Computed values

Mn₈Al₉Si₇ [P4mm] by DFT-r2SCAN -> volume 12 Å³/atom
Cu(NO₃)₂ [P2₁/c] by DFT-r2SCAN -> largest atomic moment 0.64 μB, magnetisation 0.00 T, lead of parallel spins over the best other order -34 meV per magnetic atom
zircon-type ThGeO₄ by DFT-HSE06 -> calculated band gap 5.8 eV
Al₃V(OH)₁₂ [P1] by r²SCAN+rVV10 -> formation energy -1.9 eV/atom
ZnMn₂MoO₆ [R3] by r²SCAN+U -> density 5.43 g/cm³
CsScCl₃ [P6₃/mmc] by DFT-PBE -> volume 30 Å³/atom [expt.: volume = 28.28 Å³/atom (diffraction)]
Cu₄NiO₅ [C2] by DFT-r2SCAN -> largest atomic moment 1.54 μB, magnetisation 0.00 T
Mg5CoO6 [C2/m] by PBE+U -> density 3.95 g/cm³
C₈H₁₀O₂S₂ [P1] by r²SCAN+D4 -> formation energy -0.2 eV/atom
Tl3SbS4 [I-43m] by DFT-HSE06 -> calculated band gap 2.1 eV
KCuMn3S4 [Cmme] by DFT-r2SCAN -> density 2.87 g/cm³, cohesive energy 3.80 eV/atom
NaFe₅O₈ [P4₃32] by r²SCAN+U -> formation energy -1.7 eV/atom
MgCrO3 [P-1], double counting: following, kelvin: 600 by PBEsol+DMFT at 600 K, paramagnetic -> gap of the paramagnet by DMFT 0.0 eV, mass enhancement by DMFT 4.7, electronic heat capacity coefficient γ by DMFT, per formula unit 41.7 mJ/(mol K²), paramagnet's largest lasting local moment along one axis by DMFT 2.0 μB, largest instantaneous local moment along one axis by DMFT 2.32 μB
Gd3Nb2N6 [I4/mmm] by DFT-r2SCAN -> bulk modulus 179 GPa
K2ReF6 [Fm-3m] by DFT-PBE -> volume 18 Å³/atom [expt.: K2ReF6 (P-3m1): volume = 15.34 Å³/atom (diffraction)]
CeRu₃Al₂ [P-3m1] by DFT-r2SCAN -> density 8.90 g/cm³, energy above competing phases 53 meV/atom, cohesive energy 5.56 eV/atom, states at Fermi level 0.53 per eV per atom
Gd₆CoCuCd [Immm] by DFT-r2SCAN -> formation energy -0.1 eV/atom
Cu₃PS₄ [P6₃mc] by DFT-HSE06 -> calculated band gap 1.6 eV
Ba2P2S6 [P21/c] by r²SCAN+rVV10 -> magnetic moment 0.0 μB/atom
NaScBr₄ [P2/c] by DFT-r2SCAN -> density 3.58 g/cm³, cohesive energy 3.62 eV/atom
Cr₂Os₃O₁₀ [P4₂/mnm] by r²SCAN+U -> formation energy -1.6 eV/atom
LiPd₂AlO₆ [C2/m] by r²SCAN+rVV10 -> magnetic moment 0.0 μB/atom
VMoPd6 [P63/mmc] by DFT-r2SCAN -> volume 15 Å³/atom
GdRhH₂ [P4/mmm] by DFT-r2SCAN -> bulk modulus 121 GPa